DFT results

ordered LiAl0.5Ga0.5S0.5Se1.5 in P1 by DFT-HSE06 → electron effective mass 0.30 m_e
In2Al2NAs3 in Pmm2, fixed In2Al2NP3 cell by WC → density of states within about 0.2 eV of the Fermi level 0.027 states/eV per atom
Ti2AsPSe8 in C2/m, (001)-plane biaxial strain: -1.2% by DFT (LDA) → density of states within about 0.4 eV of the Fermi level 0.403 states/eV per atom
HfZrAsP in P-6m2 by DFT-HSE06 → volume 19 Å³/atom
titanium disilicide in Cmmm by DFT-PBEsol → volume 14 Å³/atom [experiment: TiSi2 (Fddd): volume = 14.14 Å³/atom (diffraction)]
Co3Ni in P-6m2, (0001) in-plane biaxial strain of +1%, no out-of-plane cell relaxation by PBEsol+DMFT → largest lasting moment of a d shell in the paramagnet 0.809 μB, largest instantaneous moment of a d shell 1.628 μB, mass enhancement of the quasiparticles 2.187
RuBi2O6 in C2/m, (100)-plane biaxial strain: +1.6% by WC → density of states within about 0.4 eV of the Fermi level 0.343 states/eV per atom
Ag6SeO6 in R-3, (11-20)-plane biaxial strain: -2% by PET-OMat-S (machine-learned potential) → energy relative to the unstrained cell 2.681 meV/atom, mean in-plane stress, positive in tension -1.470 GPa
Ti3Mo2Al in P4/mmm by EAM (force field) (remark: doubtful: it relaxed to a cell whose proportions differ from the given one's by over 8%) → bulk modulus 129 GPa
Mg3CdAg2 in P4/mmm by SevenNet-0 (machine-learned potential) (remark: doubtful: it relaxed to a cell whose proportions differ from the given one's by over 8%) → shear modulus (Hill average) 9.60 GPa, Young's modulus (Hill average) 27.10 GPa, elastic constant C11 55.20 GPa, elastic constant C12 51.53 GPa, elastic constant C13 48.92 GPa, elastic constant C33 54.89 GPa
MoAu5 in Cmmm by DFT-HSE06 (remark: not the ground state) → computed band gap 0.0 eV
Ti4C3Pb in R-3m by optPBE-vdW → computed band gap 0.0 eV
ZrNi7 in P-6m2 by PET-OMat-S (machine-learned potential) → volume 12 Å³/atom
Na2CdBr4 in Cmmm, -1.5% uniaxial strain along [001] by DFT (LDA) (remark: doubtful) → hole mass (harmonic mean over directions) 1.590 m_e
BaTeBr in Immm by DFT-PBEsol (remark: doubtful: the gap is so narrow that the bands may be crossed or inverted) → computed band gap 0.1 eV
bismuth niobate in Cmc2_1 by DFT-r2SCAN → lattice constant a 3.916 Å, lattice constant b 15.09 Å, lattice constant c 5.635 Å, density 7.297 g/cm³, mean distance to the nearest neighbour 2.013 Å [experiment: BiNbO4 (phase not stated): density = 7.297 g/cm³ (from XRD lattice parameters)]
ordered Ga0.5Al0.5P0.625As0.375 in Pmm2 by WC → volume 22 Å³/atom
ordered LaIr2Ge0.5Si1.5 in P-4m2 by DFT-PBEsol → volume 18 Å³/atom
Cs3Cu2I in P4/mmm by DFT (LDA) → lowest optical phonon at the zone centre (negative if imaginary) 21.85 cm⁻¹
CuAsN2 in P1 by PET-MAD-S 1.6 (machine-learned potential) → formation energy 0.6 eV/atom
RuCu3Al6 in P3m1, +3.6% shear strain between [1-100] and [0001] by DFT-HSE06 → computed band gap 0.0 eV
C17H10N5O8Se4 in P-1, fixed C17H10N5O8S4 cell by HSE06+D3(BJ) → computed band gap 1.1 eV
ordered Rb1.5Na0.5AuAs in Pm by DFT-HSE06 → mean distance from the As site to its 2 nearest neighbours 2.500 Å
skippenite (Bi2Se2Te) in R-3m, +1.2% uniaxial strain along [0001] by GFN1-xTB (tight binding) → energy relative to the unstrained cell 0.336 meV/atom, uniaxial stress, positive in tension 0.336 GPa
WSSe in P3m1, ordering with P3m1 symmetry, 13% of pairs unlike by r2SCAN+D3(BJ) → formation energy -0.8 eV/atom
Ga2CrTeO8 in Cmmm, (001) in-plane biaxial strain of +2.4%, no out-of-plane cell relaxation by DFT-HSE06 → largest spin moment on one atom 2.152 μB
Al2Se5 in C2/m by r2SCAN+D3(BJ) → volume 25 Å³/atom
Ge3Si2C in P3m1 by DFT-PBEsol → formation energy 0.4 eV/atom
ScAl6BSb8 in P3m1 by DFT-r2SCAN → volume 29 Å³/atom
Cu6GeO8 in Fm-3m, at 6 gigapascals by DFT-r2SCAN → lattice constant a 8.918 Å, density 5.449 g/cm³, mean distance to the nearest neighbour 1.894 Å
MnNi2 in Cm by DFT-r2SCAN → density 8.354 g/cm³, mean distance to the nearest neighbour 2.488 Å, lattice constant a 7.934 Å, lattice constant b 3.594 Å, lattice constant c 5.037 Å, β of the conventional cell 107.5 °
YGaN2 in P-3m1 by DFT-r2SCAN → density 6.432 g/cm³, mean distance to the nearest neighbour 2.279 Å, lattice constant a 3.260 Å, lattice constant c 15.71 Å, mean distance from the Y site to its 6 nearest neighbours 2.369 Å